First-principles data

CrTiCN (Cm), -1.5% biaxial strain in the (001) plane | PBEsol | net magnetic moment μ: 0.00 Bohr magnetons per atom
AsBaClMn (Cm), +3.6% (001) biaxial strain | vdW-DF-C09 | net magnetic moment μ: 0.00 Bohr magnetons per atom
Fe2BiAlO6 (#146) | HSE06 | net magnetic moment μ: 0.00 Bohr magnetons per atom
HfMn$_{2}$O$_{6}$Sn (R3) | r2SCAN | net magnetic moment μ: 0.00 Bohr magnetons per atom
Cl$_{6}$ScV (P$\bar{3}$1m) | vdW-DF-cx | net magnetic moment μ: 0.25 Bohr magnetons per atom
FeO$_{6}$Pb$_{2}$Ta (P4/mmm), +5.4% shear deformation between [110] and [001] | PBEsol (remark: not the ground state) | net magnetic moment μ: 0.38 Bohr magnetons per atom
Al$_{2}$La$_{3}$O$_{9}$Ti (P4/mmm) | PBEsol | net magnetic moment μ: 0.05 Bohr magnetons per atom
Au$_{3}$Co$_{3}$Sn$_{2}$ (Amm2), [100] axis strained uniaxially by -2% | PBEsol | net magnetic moment μ: 0.51 Bohr magnetons per atom
Al$_{2}$FeRu (P4/mmm), pressure: 6 GPa | optB86b-vdW (remark: doubtful) | net magnetic moment μ: 0.19 Bohr magnetons per atom
Hf$_{2}$MoO$_{8}$Ti (P$\bar{4}$m2) | PBE | net magnetic moment μ: 0.16 Bohr magnetons per atom
CaCu5-type Co$_{5}$La, +2% (0001) biaxial strain | rVV10 | net magnetic moment μ: 1.12 Bohr magnetons per atom; vs expt.: unstrained Co5La (P6/mmm): net moment = 1.41 μB/atom (at 4.2 K, by magnetisation measurements)
FeO$_{2}$Zn (P4mm) | HSE03 | net magnetic moment μ: 1.00 Bohr magnetons per atom